TiFe₃Co₂ (space group Cmmm), (010) biaxial strain, ε = -2% | PET-OMat-S (machine-learned potential) | volume: 11.7 Å³ per atom
Sr2ZrTaO6 (space group P4/mmm) | r2SCAN meta-GGA | volume: 13.7 Å³ per atom
zinc blende ZnS (space group F4̄3m), (001) biaxial strain, ε = -2% | DFT (PBEsol) | volume: 19.1 Å³ per atom; vs observed: unstrained ZnS (F-43m): volume 20.51 Å³/atom (diffraction)
CuSnO2 (space group P4mm), +3% biaxial strain in the (001) plane | rev-vdW-DF2 | volume: 15.4 Å³ per atom